Computed values

Rb [Im-3m] / PET-MAD-S 1.6 (machine-learned potential) / volume: 93.7 Å³ per atom; vs expt.: volume 87.10 Å³/atom (5 K, diffraction)
RbW3 [Fm-3m] / PET-OMAD-S (machine-learned potential) / volume: 17.7 Å³ per atom
SrGe2 [P6/mmm] / MACE-MPA-0 (machine-learned potential) / volume: 26.7 Å³ per atom; vs expt.: SrGe2 (P-3m1): volume 25.11 Å³/atom (diffraction)
cubic perovskite CsCdF3 [Pm-3m], -1% biaxial strain in the (001) plane / PET-OMat-S (machine-learned potential) / volume: 18.7 Å³ per atom